formula	symmetry	theory	result	experimental value
orthorhombic tungsten(VI) oxide	Pbcm, No. 57	r²SCAN	volume per atom 14.0 A^3/atom	WO3 (P21/c): volume 13.24 Å³/atom (diffraction)
rhombohedral potassium germyl	R3m, No. 160	HSE	theoretical VBM–CBM gap 2.86 eV	-
monoclinic Rb<sub>2</sub>Ag<sub>2</sub>ThO<sub>4</sub>	C2/m, No. 12	GGA-PBEsol	harmonic mean of the directional hole effective masses 1.694 m_e; VRH shear modulus G 19.11 GPa; VRH Young's modulus 51.25 GPa; isotropic Poisson ratio (VRH) 0.341; polycrystalline longitudinal sound velocity 3.465 km s⁻¹	-
α-sodium disulfide	-	PET-MAD-S 1.6 (machine-learned potential)	formation energy -1.03 eV/atom	formation enthalpy -94.9 kcal/mol for Na2S2 (298 K)